Calculated properties

| formula | symmetry | case | expt. | functional | remark | result |
|---|---|---|---|---|---|---|
| Y₃CuIn₂Al₃ | P6̄2m | - | - | DFT (LDA) | - | electronic density of states near the Fermi level (within about 0.2 eV) 0.459 states/eV per atom |
| Nb₄W₃Mo₂ | P3̄m1 | - | - | MS-PBEl | - | electronic density of states near the Fermi level (within about 0.2 eV) 0.513 states/eV per atom |
| W₅Ru₃ | Pm | cell parameters taken from W₅Mo₃ | - | HSEsol | - | electronic density of states near the Fermi level (within about 0.2 eV) 0.591 states/eV per atom |
| Mg2Pd2Ga | Immm | - | - | BEEF-vdW | - | electronic density of states near the Fermi level (within about 0.2 eV) 0.372 states/eV per atom |
| Ti₂Mo₂Rh | I4/mmm | - | - | rSCAN | - | electronic density of states near the Fermi level (within about 0.2 eV) 0.428 states/eV per atom |
| Ca₃ZnSn₂ | P4/mmm | - | - | BEEF-vdW | - | electronic density of states near the Fermi level (within about 0.2 eV) 0.457 states/eV per atom |
| MgHfSb | P4/nmm | - | - | WC | - | electronic density of states near the Fermi level (within about 0.2 eV) 0.297 states/eV per atom |
| Ru₃Zn₂Si | Cmmm | - | - | DFT-r2SCAN | - | electronic density of states near the Fermi level (within about 0.2 eV) 0.928 states/eV per atom |
| hcp Ti | - | - | plasma energy = 2.52 eV (Drude fit by eye to infrared optical constants) | DFT (LDA) | - | electronic density of states near the Fermi level (within about 0.2 eV) 1.175 states/eV per atom; average v_F 2.635 10⁵ m/s; orientationally averaged unscreened plasma frequency 3.948 eV; ω_p (basal plane) 3.926 eV; c-axis Drude plasma frequency 3.993 eV; (ρλ)_avg over directions 11.29 10⁻¹⁶ Ω m² |
| FeCoSi₂ | P4/mmm | - | - | DFT (LDA) | - | electronic density of states near the Fermi level (within about 0.2 eV) 0.785 states/eV per atom; average v_F 2.247 10⁵ m/s; spin polarization near E_F 20.36 %; largest local spin magnetic moment μ_spin 0.363 μB |
| Ni₂InSn | Cmcm | - | - | DFT-PBEsol | - | electronic density of states near the Fermi level (within about 0.2 eV) 0.296 states/eV per atom; VRH shear modulus G 31.81 GPa; Young's modulus E in the Hill approximation 88.17 GPa; ν_H 0.386; longitudinal sound velocity v_l (polycrystalline) 4.223 km/s; v_t (polycrystal) 1.821 km/s |
| MnPd5 | P-62m | +4.5% shear strain between [1-100] and [11-20] | - | DFT-r2SCAN | not the ground state | electronic density of states near the Fermi level (within about 0.2 eV) 0.883 states/eV per atom; spin polarization near E_F -33.47 %; largest local spin magnetic moment μ_spin 4.228 μB |
| YZr2Cu | P4mm | - | - | DFT-r2SCAN | - | electronic density of states near the Fermi level (within about 0.2 eV) 0.977 states/eV per atom; average v_F 2.418 10⁵ m/s; orientationally averaged unscreened plasma frequency 3.120 eV; ω_p (basal plane) 3.537 eV; (ρλ)_avg over directions 16.18 10⁻¹⁶ Ω m²; ab-plane ρ × λ 12.54 10⁻¹⁶ Ω m² |
| SrLaPd₂Sb₂ | P3̄m1 | - | - | OFR2 | - | electronic density of states near the Fermi level (within about 0.2 eV) 0.335 states/eV per atom |
| CaLa₂PtAl₃Ge₂ | Amm2 | - | - | rev-vdW-DF2 | - | electronic density of states near the Fermi level (within about 0.2 eV) 0.443 states/eV per atom |
| ScCu₄Zn | F4̄3m | - | - | DFT-HSE06 | - | electronic density of states near the Fermi level (within about 0.2 eV) 0.382 states/eV per atom |
| PtIr₂Cu₃ | P6̄m2 | under biaxial strain of +2.25% in the (0001) plane | - | r2SCAN+SOC | - | electronic density of states near the Fermi level (within about 0.2 eV) 1.058 states/eV per atom; mean in-plane stress σ_∥ (positive = tensile) 9.458 GPa |
| Rh2ZnIn | P4/mmm | -1% biaxial strain in the (110) plane | - | DFT (LDA) | - | electronic density of states near the Fermi level (within about 0.2 eV) 0.326 states/eV per atom; average v_F 5.996 10⁵ m/s |
| Hf₃TaN | Pm3̄m | - | - | DFT-HSE06 | - | electronic density of states near the Fermi level (within about 0.2 eV) 0.382 states/eV per atom |
| ZrVW₂N₂ | Amm2 | cell parameters taken from ZrTiW₂N₂ | - | optPBE-vdW | - | electronic density of states near the Fermi level (within about 0.2 eV) 0.677 states/eV per atom |
| Au2HgSnS3Te | Cm | - | - | WC | - | electronic density of states near the Fermi level (within about 0.2 eV) 0.114 states/eV per atom |
| LaSc₂NS₂ | P3̄m1 | - | - | DFT-PBEsol | - | electronic density of states near the Fermi level (within about 0.2 eV) 0.344 states/eV per atom; VRH shear modulus G 70.35 GPa; Young's modulus E in the Hill approximation 176.5 GPa; C11 191.9 GPa; C12 71.25 GPa; C13 86.58 GPa |
| TiAl3-type TaNi₃ | - | -3.6% (001) biaxial strain, out-of-plane dimension fixed | - | WC | - | electronic density of states near the Fermi level (within about 0.2 eV) 0.343 states/eV per atom; average v_F 4.663 10⁵ m/s |
| CaIrMnSi₂ | I4̄m2 | - | - | DFT-r2SCAN | - | electronic density of states near the Fermi level (within about 0.2 eV) 0.283 states/eV per atom; spin polarization near E_F 11.28 %; largest local spin magnetic moment μ_spin 3.035 μB |
| ScZr₂PdCu₂Al₃ | Amm2 | - | - | DFT-HSE06 | - | electronic density of states near the Fermi level (within about 0.2 eV) 0.461 states/eV per atom |
| ZrTiSi | P-62m | - | - | r2SCAN+rVV10 | - | electronic density of states near the Fermi level (within about 0.2 eV) 0.573 states/eV per atom |
| LaYMo₂B₂N₂ | P4mm | - | - | DFT-r2SCAN | - | electronic density of states near the Fermi level (within about 0.2 eV) 0.205 states/eV per atom |
| HfCo2Ga | Fm-3m | - | - | LDA (VWN) | - | electronic density of states near the Fermi level (within about 0.2 eV) 0.635 states/eV per atom; average v_F 2.971 10⁵ m/s; spin polarization near E_F 26.33 %; largest local spin magnetic moment μ_spin 0.455 μB |
| NiAu | P4/nmm | - | - | DFT-r2SCAN | - | electronic density of states near the Fermi level (within about 0.2 eV) 0.704 states/eV per atom; average v_F 3.431 10⁵ m/s; spin polarization near E_F -62.94 %; largest local spin magnetic moment μ_spin 0.764 μB |
| BaCuO2 | P4/mmm | - | - | PBEsol+D4 | - | electronic density of states near the Fermi level (within about 0.2 eV) 0.201 states/eV per atom; average v_F 6.168 10⁵ m/s |
| Pb₃As₄ | P4̄3m | - | - | DFT-PBEsol | - | electronic density of states near the Fermi level (within about 0.2 eV) 0.271 states/eV per atom; VRH shear modulus G 13.36 GPa; Young's modulus E in the Hill approximation 34.66 GPa; C11 41.82 GPa; C12 21.81 GPa; C44 16.22 GPa |
| TaMoGe₂Si₂ | C2/m | - | - | DFT-HSE06 | - | electronic density of states near the Fermi level (within about 0.2 eV) 0.224 states/eV per atom |